{"formula": "Ag2PO4(001) surface", "sg": "Fddd", "case": "14.8-Å-thick slab", "xc": "SOGGA", "DOS within ~0.2 eV of E_F [states/eV per atom]": 0.485}
{"formula": "Co3Pd2CuSe8", "sg": "R3m", "case": "Bi substituting for Pd (4-fold site), 1 in 4", "xc": "r2SCAN+SOC", "DOS within ~0.4 eV of E_F [states/eV per atom]": 0.397}
{"formula": "CoNiSi(001) surface", "sg": "Pnma", "case": "14.0-Å-thick slab", "xc": "GGA-PBEsol", "mean nearest-neighbour distance [Å]": 2.273, "distance between the top and bottom atomic planes of the slab [Å]": 12.83, "minimum nearest-neighbour distance [Å]": 2.185}
{"formula": "FeNi2(110) surface", "sg": "I4/mmm", "case": "8.7-Å-thick slab", "xc": "DFT-LDA", "remark": "doubtful: it includes the strain energy of another functional's geometry", "surface energy per unit area [J/m^2]": 2.92}
{"formula": "chalcopyrite copper thiogallate", "case": "Sb on the S site (SbS), 1/16 substitution", "xc": "AM05", "remark": "doubtful: it includes the strain energy of another functional's geometry", "ΔE_sub [eV]": 2.29}
{"formula": "MgTiOs2", "sg": "Cmmm", "xc": "PET-MAD-S 1.6 (machine-learned potential)", "incompressibility [GPa]": 160}
{"formula": "NpAsS(100) surface", "sg": "P4/nmm", "case": "9.5-Å-thick slab", "xc": "PET-OMat-S (machine-learned potential)", "surface energy per unit area [J/m^2]": 1.04}
{"formula": "Rb2KTa3O9", "sg": "P3m1", "xc": "DFT-LDA", "atomic volume [Å^3/atom]": 12.7}
{"formula": "ordered Sn0.5Ge0.5Se0.625Te0.375", "sg": "Pm", "xc": "TPSS", "hole effective mass (harmonic mean over directions) [m_e]": 0.368}
{"formula": "Hf4CuZn3", "sg": "P4/mmm", "xc": "r²SCAN", "atomic volume [Å^3/atom]": 17.4}
{"formula": "ordered Mg0.25Zn0.75S(010) surface", "sg": "Cm", "case": "3.8-Å-thick slab", "expt.": "Mg0.25Zn0.75S (alloy, P63mc): band gap = 3.95 eV (film, 300 K, optical transmission)", "xc": "HISS", "theoretical energy band gap [eV]": 4.78}
{"formula": "LaMn3Ge2", "sg": "P63/mmc", "xc": "GGA-PBEsol", "theoretical energy band gap [eV]": 0.00}
{"formula": "LaSc5Al4", "sg": "P4/mmm", "xc": "GGA-PBEsol", "remark": "without LO-TO splitting", "highest phonon wavenumber at q = 0 (without LO–TO splitting) [1/cm]": 290}
{"formula": "ZnTe (zinc telluride)", "sg": "P63mc", "case": "(10-10)-oriented surface, 11.1-Å-thick slab", "expt.": "bulk ZnTe (cubic, F-43m): band gap = 2.25 eV (300 K)", "xc": "GGA-PBEsol", "theoretical energy band gap [eV]": 1.31}
{"formula": "BSi2As", "sg": "I-42d", "xc": "HSE", "theoretical direct gap E_g,dir [eV]": 0.659, "hole effective mass (harmonic mean over directions) [m_e]": 0.254}
{"formula": "Sc5Cu4Al(110) surface", "sg": "P4/mmm", "case": "9.1-Å-thick slab", "xc": "r²SCAN", "mean nearest-neighbour distance [Å]": 2.669, "distance between the top and bottom atomic planes of the slab [Å]": 7.123, "minimum nearest-neighbour distance [Å]": 2.615}
{"formula": "Nb4InC2Bi(11-20) surface", "sg": "P-6m2", "case": "8.1-Å-thick slab", "xc": "r²SCAN", "surface energy per unit area [J/m^2]": 1.86}
{"formula": "CeMnSi", "sg": "P4/nmm", "case": "neutral H interstitial, 24-atom cell", "xc": "GGA-PBEsol", "maximum change in position of a host atom [Å]": 0.073}
{"formula": "V5WRu4", "sg": "P4/mmm", "xc": "r²SCAN", "formation energy from the elements [eV/atom]": -0.28}
{"formula": "Y5GeTe4", "sg": "I4/m", "xc": "HSEsol", "theoretical energy band gap [eV]": 0.00}
{"formula": "GeBi4Te7", "sg": "P-3m1", "expt.": "a = 4.353, c = 23.939 Å (300 K, powder XRD)", "xc": "r2SCAN+rVV10", "unit-cell parameter a [Å]": 4.360, "length of lattice vector c [Å]": 24.42}
{"formula": "lapieite (CuNiSbS3)", "case": "(001)-oriented surface, 12.1-Å-thick slab", "xc": "SOGGA", "CBM depth below vacuum [eV]": 4.48}
{"formula": "CaZnSi2N4", "sg": "I-4", "xc": "MACE-MPA-0 (machine-learned potential)", "incompressibility [GPa]": 161}
{"formula": "InAuZrTe3(010) surface", "sg": "Cmcm", "case": "14.9-Å-thick slab", "xc": "SG4", "workfunction [eV]": 3.94}